Simulation summary

triclinic TiCoNaO$_{4}$ (P$\bar{1}$), (021) surface, treated as non-magnetic by r²SCAN => specific surface energy 1.2 J/m²
CsCuHfSe3 (Cmcm) by HSE => calculated energy gap 1.1 eV [experimental value: band gap = 1.2 eV (powder, diffuse reflectance)]
monoclinic Sn$_{3}$Ga$_{16}$Zn$_{5}$Sb$_{24}$ (P2), (10$\bar{1}$) surface by r²SCAN => specific surface energy 0.6 J/m²
monoclinic ZnCo$_{2}$ (P2$_{1}$/m) by r²SCAN => total magnetic moment per atom 1.1 μB per atom